Computed values

MoRuNb$_{2}$ (C2/m)
functional: PET-MAD-S 1.6 (machine-learned potential)
energy of formation: -0.11 eV/atom

dimagnesium silicate (I$\bar{4}$2d), at 3 GPa
functional: DFT (r2SCAN)
lattice constant a: 6.882 Å
lattice constant c: 6.279 Å
density: 3.142 g/cm³
mean distance to the nearest neighbour: 1.727 Å
shortest distance from O to its first shell of neighbours: 1.631 Å
longest distance from O to its first shell of neighbours: 1.631 Å
expt.: Mg2SiO4 (phase not stated) at ambient pressure: density = 3.21 g/cm³ (orthorhombic)

Zr$_{4}$Si$_{2}$CN (P$\bar{3}$m1), cell parameters taken from Ti$_{4}$Si$_{2}$CN
functional: hybrid DFT (HSE06)
lowest optical phonon at the zone centre (negative if imaginary): 122.5 cm⁻¹

carborundum (P4$_{2}$/mnm)
functional: PET-OMat-S (machine-learned potential)
volume: 10.9 Å³/atom
expt.: SiC (R3m): volume = 10.35 Å³/atom (diffraction)

TiVHf$_{2}$N$_{4}$ (Pmm2), cell parameters taken from Hf$_{2}$ZrTiN$_{4}$
functional: DFT (PBEsol)
net moment: 0.11 μB/atom

Hf$_{4}$C$_{3}$N (Pm$\bar{3}$m)
functional: BEEF-vdW
volume: 12.3 Å³/atom

Cu$_{2}$RhMo (P4/mmm), cell parameters taken from TiRhCu$_{2}$
functional: DFT (PBEsol)
resistivity times mean free path, ρλ (in the basal plane): 5.213 10⁻¹⁶ Ω m²
resistivity times mean free path, ρλ (along c): 9.836 10⁻¹⁶ Ω m²

NaCuS (P63/mmc)
functional: r2SCANh
theoretical band gap: 1.49 eV

PbCuAsO$_{4}$ (P$\bar{1}$), (001) plane strained biaxially by -0.75%
functional: DFT (PBEsol)
energy relative to the unstrained cell: 0.529 meV/atom
mean in-plane stress, positive in tension: -0.648 GPa

Al$_{6}$As$_{5}$Sb (P$\bar{4}$m2)
functional: DFT (r2SCAN)
theoretical band gap: 1.41 eV

FrCs2I3Br6 (C2/m)
functional: DFT (PBEsol)
remark: doubtful
hole mass (harmonic mean over directions): 1.278 m_e

Ca2SeH2 (I4/mmm)
functional: DFT-LDA
volume: 15.7 Å³/atom